First-principles data

Ga4NPAs2 (space group Pmm2, #25) by PET-OMat-S (machine-learned potential) (remark: doubtful: it includes the strain energy of another functional's geometry) → formation enthalpy 0.3 eV/atom
Sn2SeTe (space group R-3m, #166) by HSE06 (remark: doubtful: the step to a band edge, which was taken from another method's bands, may not hold here) → calculated E_gap 0.0 eV
La3Al (space group Pm-3m, #221) by r2SCAN+D3(BJ) → DOS within ~0.2 eV of EF 1.289 states/eV per atom, ⟨vF⟩ 3.262 10⁵ m/s
Bi2FeAlO6 (space group R3), +1% uniaxial strain along [0001] by PBE → mean ε_trans -0.108 %
HfPtS4 (space group P2/m, #10), (100)-plane biaxial strain: -1.2% by rev-vdW-DF2 → strain energy 2.882 meV/atom, half-trace of the in-plane stress tensor (compression negative) -1.790 GPa
RuRhAl2 (space group P2/m, #10) by PBEsol → DOS within ~0.4 eV of EF 0.366 states/eV per atom
wurtzite AlSb, (0001)-plane biaxial strain: -1.5% by LDA → conduction-band effective mass 0.28 m_0; vs observed: unstrained AlSb (F-43m): electron mass 0.3 m_e (mean value)
MgGeO3 (space group Cm, #8) by PBE → formation enthalpy -1.9 eV/atom; vs observed: MgGeO3 (phase not stated): formation enthalpy -1208.3 kJ/mol (298 K)
InGa2Al3P6 (space group Cm, #8), -1.6% uniaxial deformation along [001] by PBEsol → calculated smallest valence-to-conduction band gap at the same k-point 1.593 eV
cubic perovskite BaNbO3 (space group Pm-3m, #221), -0.75% uniaxial deformation along [110] by CHGNet 0.3.0 (machine-learned potential) → strain energy 0.312 meV/atom, tension-positive uniaxial stress -0.876 GPa
SiO2 (space group P6222), +0.5% uniaxial strain along [1-100] by AM05 (remark: doubtful) → hole conductivity effective mass (directional harmonic mean) 2.987 m_0
AgO (space group P42/mmc, #131), (001)-plane biaxial strain: +0.75% by r2SCAN → V/N 15 Å³ per atom; vs observed: unstrained AgO (C2/c): volume 13.33 Å³/atom (diffraction)